First-principles data

[r2SCAN] TiCu₂ in Cmcm, no. 63: E_f = -0.12 eV/atom
[PBEsol] Sc₂PC in R3̄m, no. 166, same cell size and shape as Sc₂PO: phonon-induced electrical resistivity parallel to the basal plane at 300 K = 12.39 μΩ cm, c-axis electron-phonon resistivity at 300 K = 15.41 μΩ cm, dimensionless electron–phonon coupling λel-ph = 0.364, electron mean free path at 300 K = 8.328 nm
[r2SCAN] LaTe₂ (lanthanum ditelluride) in C2/m, no. 12: volume per atom = 37.4 Å^3/atom [lab value: LaTe2 (P4/nmm): volume = 31.74 Å³/atom (diffraction)]
[MS-PBEl] IrRu₃ in P6₃/mmc, no. 194 (remark: doubtful): average DOS within approximately ±0.2 eV of the Fermi level = 0.812 states/eV per atom